Calculated properties

## Al2 O5 Si1 in No. 136
DFT-HSE06 results
theoretical band gap: 5.10 eV
measured: Al2 O5 Si1 (Pnma): band gap = 9.1 eV (single crystal, XPS valence edge plus core-level electron energy loss onset)

## Co4 Ge4 Mg1 Mo3 in No. 215
DFT-HSE06 results
theoretical band gap: 0.36 eV

## Au1 In1 Se2 in No. 84
DFT-r2SCAN results
theoretical band gap: 2.58 eV

## N3 Ta2 Ti2 in No. 166
DFT-r2SCAN results
theoretical band gap: 0.00 eV